Computed values

When cubic TiSnO3 is calculated with DFT (PBE), the enthalpy of formation is -2.17 eV/atom.
We ran DFT (PBEsol) on RbCsCl2 in P-3m1, No. 164 (biaxial ε∥ = +1%, (0001) plane) and found that its computed minimum vertical band gap is 4.862 eV.
We ran DFT (PBEsol) on half-Heusler lithium zinc phosphide and found that its volume is 15.1 A^3/atom. In the lab, it shows a volume of 16.08 Å³/atom (diffraction).
We ran rigid-ion Morse (force field) on zirconium germanate in P-4m2, No. 115 and found that its lowest ω_opt(Γ) (< 0 if imaginary) is -164.1 cm⁻¹.
When HfSi3O8 in P2/m is calculated with DFT (r2SCAN), the electron band mass is 0.83 m_e.
When ReMoS4 in R3m, No. 160 is calculated with DFT-LDA, the D(E) averaged from about 0.2 eV below to about 0.2 eV above EF is 0.644 states/eV per atom.
We ran PW91 on NbLi2AsO6 in R3, No. 146 and found that its electron band mass is 1.01 m_e.
We ran MACE-MPA-0 (machine-learned potential) on Ti2NbTa3C6 in C2, No. 5 and found that its GH is 214.7 GPa and its E_Hill is 528.9 GPa.
We ran TPSS on Al2FeCrGe2 in P-4m2, No. 115 (+3% biaxial (100) strain at constant perpendicular cell length) and found that its D(E) averaged from about 0.2 eV below to about 0.2 eV above EF is 0.402 states/eV per atom, its spin polarization near the Fermi level is -37.44 % and its largest local magnetic moment (spin contribution) is 1.947 Bohr magnetons.
When AgSr2O4 in I4/mmm, No. 139 (under uniaxial strain of +1.5% in the [100] direction) is calculated with revTPSS, the computed VBM–CBM gap is 0.00 eV.
When gamma-Ca2SiO4 in Pnma is calculated with MACE-MPA-0 (machine-learned potential), the enthalpy of formation is -3.23 eV/atom. Experimentally, it has a formation enthalpy of -539 kcal/mol (γ, single crystal, 298 K).
We ran PET-OMat-S (machine-learned potential) on Mn3Co3Ni2N2 in P-4m2 and found that its incompressibility is 109 GPa.
We ran SevenNet-l3i5 (machine-learned potential) on PbSi5Ge6 in Cm, No. 8 and found that its GH is 30.68 GPa, its E_Hill is 79.45 GPa, its Poisson's ratio (Voigt–Reuss–Hill average) is 0.295, its isotropic aggregate VP is 4.776 km/s, its polycrystalline transverse sound velocity is 2.576 km/s and its Debye temperature ΘD from the average sound velocity is 299.1 K.
We ran AM05 on FeCu3 in Fm-3m, No. 225 (constrained to the Ni3Fe lattice) and found that its D(E) averaged from about 0.2 eV below to about 0.2 eV above EF is 0.541 states/eV per atom, its average Fermi velocity is 4.222 10⁵ m/s, its spin polarization near the Fermi level is -43.86 % and its largest local magnetic moment (spin contribution) is 2.570 Bohr magnetons.
We ran revPBE+D3(BJ) on SnInAgMg in F-43m, No. 216 and found that its enthalpy of formation is 0.01 eV/atom.
When Sn2AlInO6 in R3, No. 146 (+1% biaxial (0001) strain at constant perpendicular cell length) is calculated with DFT (PBEsol), the electron band mass is 1.33 m_e.
We ran DFT-LDA on anatase-type SnO2 in I41/amd and found that its computed VBM–CBM gap is 1.42 eV. When SnO2 (rutile, P42/mnm) is measured, the band gap is 3.7 eV.
When a two-dimensional (2D) nanosheet of ZrHfS4 is calculated with HSE06@PBE, the computed VBM–CBM gap is 2.05 eV.
We ran PBE+D3(BJ) on TiZrS4 in P-3m1 (-1.2% biaxial strain in the (0001) plane) and found that its volume is 19.4 A^3/atom.
When VNbTaN3 in P3m1, No. 156 is calculated with PET-OMat-S (machine-learned potential) (remark: without LO-TO splitting), the maximum zone-center phonon frequency (no LO-TO splitting) is 637 cm⁻¹.
When ZnIn2SiO6 in P4/mmm is calculated with SevenNet-0 (machine-learned potential), the volume is 10.6 A^3/atom.
We ran DFT (PBEsol) on lanthanum aluminate in I4/mcm, No. 140 ([110]–[001] shear strain: +1.5%) and found that its elastic strain energy is 0.499 meV per atom and its shear stress component is 1.677 GPa.
When Mo2WS6 in Cm, No. 8 (under uniaxial strain of -0.75% in the [010] direction) is calculated with PBE+D3(BJ), the volume is 17.2 A^3/atom.
When SnGeTeSe in Cm is calculated with DFT (PBE), the enthalpy of formation is -0.24 eV/atom.